[PBE+D3(BJ)] NbWS2Se2 (space group P-6m2): density = 7.189 g/cm3, mean NN distance = 2.501 angstrom, unit cell dimension a = 3.275 angstrom, c lattice constant = 12.41 angstrom, mean distance d_avg of the 6 nearest atoms from the Nb site = 2.568 angstrom
[LDA] W3Ag (space group P2/m): DOS near E_F (about ±0.2 eV) = 0.646 states/eV per atom, Fermi velocity averaged over the Fermi surface = 3.847 10⁵ m/s
[PBE] Ag2O (space group Fm-3m, No. 225): average volume per atom = 15.9 Å3/atom; vs expt.: Ag2O (Pn-3m): volume 17.98 Å³/atom (diffraction)
[MS2] SnO, sheet: ionisation energy = 5.66 eV
[PBE] ordered Sn0.5Ge0.5 (space group P3m1, No. 156), same cell size and shape as InSn (remark: doubtful): DOS near E_F (about ±0.2 eV) = 0.582 states/eV per atom, Fermi velocity averaged over the Fermi surface = 7.624 10⁵ m/s
[revPBE] NbWGe2 (space group Pmmm, No. 47), under 3 GPa: average volume per atom = 16.6 Å3/atom
[PW91] KGaOSe (space group Pmm2, No. 25): DOS near E_F (about ±0.2 eV) = 0.199 states/eV per atom, Fermi velocity averaged over the Fermi surface = 3.876 10⁵ m/s
[PBEsol] Sc6InN7 (space group R-3m, No. 166): average volume per atom = 11.3 Å3/atom
[PBE] ordered Ga0.75Al0.25N (space group R-3m, No. 166), +1.5% biaxial strain parallel to (0001), zero out-of-plane strain: mean NN distance = 2.123 angstrom, shortest bond length from Al to its first coordination sphere = 2.092 angstrom, longest Al bond length in the first coordination shell = 2.092 angstrom
[PET-OMat-S (machine-learned potential)] EuCo3Ag2 (space group P6/mmm): ΔH_f = 0.17 eV atom⁻¹
[MACE-MPA-0 (machine-learned potential)] Sr3HfRuO7 (space group I4mm), +1.6% biaxial strain in the (001) plane, other dimensions held: strain energy E_s = 6.707 meV/atom, average of the two in-plane principal stresses (tension taken as positive) = 4.513 GPa
[MACE-MPA-0+D3(BJ) (machine-learned potential)] CoSbS (space group P213, No. 198), (001) in-plane biaxial strain of -0.8%: strain energy E_s = 2.056 meV/atom, average of the two in-plane principal stresses (tension taken as positive) = -2.589 GPa
[PBEsol] ScGaO3 (space group C2/m, No. 12): ΔH_f = -2.81 eV atom⁻¹
[PBE] Al3Sn (space group Pm-3n, No. 223): frequency of the lowest Γ-point optical mode (negative values denote imaginary frequencies) = -53.01 cm-1
[LDA] osbornite (TiN): DOS near E_F (about ±0.2 eV) = 0.407 states/eV per atom, Fermi velocity averaged over the Fermi surface = 7.245 10⁵ m/s
[PET-OMat-S (machine-learned potential)] GeSi2C3 (space group P63mc, No. 186): average volume per atom = 11.0 Å3/atom
[LAK] ordered W0.25Mo0.75Se1.5Te0.5 (space group P3m1, No. 156): calculated lowest direct bandgap = 1.062 eV
[r2SCAN] Sr2PbSnO6 (space group I4/m, No. 87), under 6 GPa: average volume per atom = 13.5 Å3/atom
[PET-MAD-S 1.6 (machine-learned potential)] Al2BN3, sheet, +2% biaxial strain in its plane (remark: without LO-TO splitting): ω_max(Γ) = 1070 cm-1
[r2SCAN] ordered Cd0.2Zn0.8S0.6Se0.4 (space group R3m, No. 160): frequency of the lowest Γ-point optical mode (negative values denote imaginary frequencies) = 33.74 cm-1, orientationally averaged electronic relative permittivity ε_r,∞ = 5.827, directionally averaged long-wavelength refractive index = 2.414
[r2SCAN] B2 CdY (space group Pm-3m) (remark: without LO-TO splitting): ω_max(Γ) = 129 cm-1
[PBE0@PBE] AgGaSeS (space group I212121), -1% biaxial strain in the (001) plane: calculated lowest direct bandgap = 2.517 eV; vs expt.: AgGaSeS (alloy, I-42d): band gap 2.33 eV (nanostructure, UV-vis absorption edge extrapolation)
[SevenNet-l3i5 (machine-learned potential)] Ca2TiTeO6 (space group C2/m, No. 12): frequency of the lowest Γ-point optical mode (negative values denote imaginary frequencies) = -331.0 cm-1
[PBE] WV3O8 (space group Pmmm, No. 47), +6.75% [010]/[001] shear strain: total magnetic moment per atom = 0.35 μ_B/atom
[HSE06] AsSbSeTe2, nanosheet: CBM depth below vacuum = 4.21 eV
[r2SCAN+rVV10] PbBr2, nanosheet (remark: doubtful: it includes the strain energy of another functional's geometry): ΔH_f = -1.17 eV atom⁻¹
[PET-OMat-S (machine-learned potential)] ordered Si0.0625Ge0.9375 (space group P3m1, No. 156): average volume per atom = 23.7 Å3/atom
[revPBE] Ba2MnNiO6 (space group P4/mmm, No. 123), -1% [110] uniaxial strain: DOS near E_F (about ±0.2 eV) = 0.971 states/eV per atom, spin polarisation in the vicinity of the Fermi level = -2.69 %, largest single-site spin moment (m_max) = 2.415 μ_B
[r2SCAN] Sn3CdO4 (space group Cm) (remark: doubtful: it includes the strain energy of another functional's geometry): ΔH_f = -1.16 eV atom⁻¹
[LDA] Be3MnCoZn3 (space group P-4m2, No. 115): total magnetic moment per atom = 0.20 μ_B/atom
[RPBE] CaZn5 (space group P6/mmm, No. 191): ΔH_f = -0.23 eV atom⁻¹; vs expt.: formation enthalpy -138.1 kJ/mol (ξ)
[PBEsol] ordered Sc0.5Al0.5N (space group P3m1, No. 156) (remark: doubtful): hole effective mass m_h* harmonically averaged over directions = 7.725 m_0